{"compound": "cubic BiSc3O6", "space_group": "Ia-3", "method": "HSE06", "V/N [Å^3/atom]": 13.1}
{"compound": "orthorhombic Al8O7Cl8", "space_group": "Cmm2", "method": "rev-vdW-DF2", "V/N [Å^3/atom]": 15.6}
{"compound": "Rh2Ga3As4", "space_group": "P-4m2", "method": "r²SCAN+rVV10", "V/N [Å^3/atom]": 20.5}
{"compound": "tetragonal BaCu4Se3", "space_group": "P4/mmm", "method": "r²SCAN", "V/N [Å^3/atom]": 19.5}
{"compound": "triclinic Na3Li(C2O4)2", "space_group": "P1", "method": "r²SCAN+rVV10", "V/N [Å^3/atom]": 10.9}
{"compound": "monoclinic Bi2O3 (bismuth trioxide)", "space_group": "P21/m", "experiment": "Bi2O3 (P-421c): volume = 16.88 Å³/atom (diffraction)", "method": "r²SCAN+D4", "V/N [Å^3/atom]": 16.6}
{"compound": "triclinic Na3La(O2)3", "space_group": "P1", "method": "r²SCAN", "V/N [Å^3/atom]": 12.6}
{"compound": "Ti2Cr7FeAs6S2", "space_group": "P-1", "method": "GGA-PBEsol", "V/N [Å^3/atom]": 14.0}
{"compound": "orthorhombic La2AlP3", "space_group": "Pnma", "method": "r²SCAN", "V/N [Å^3/atom]": 23.6}
{"compound": "ZrIrHg", "space_group": "Cmcm", "method": "LDA", "V/N [Å^3/atom]": 17.7}
{"compound": "Rh2O3(II)-type indium sesquioxide", "experiment": "In2O3 (R-3c): volume = 12.61 Å³/atom (diffraction)", "method": "HSE06", "V/N [Å^3/atom]": 12.3}
{"compound": "orthorhombic TlReO4 (thallium(I) perrhenate)", "space_group": "Pbcn", "experiment": "TlReO4 (P21/c): volume = 18.22 Å³/atom (diffraction)", "method": "r²SCAN+rVV10", "V/N [Å^3/atom]": 18.4}
{"compound": "In2Se2S", "space_group": "R-3m", "method": "r²SCAN+rVV10", "V/N [Å^3/atom]": 24.5}
{"compound": "orthorhombic Rb3AuO (rubidium auride oxide)", "space_group": "Pnma", "experiment": "Rb3AuO (Pm-3m): volume = 33.29 Å³/atom (diffraction)", "method": "r²SCAN", "V/N [Å^3/atom]": 33.3}
{"compound": "rhombohedral Ca2Pd6Si", "space_group": "R-3m", "method": "LDA", "V/N [Å^3/atom]": 16.5}
{"compound": "Pd6Si", "space_group": "Cmcm", "method": "r²SCAN", "V/N [Å^3/atom]": 14.8}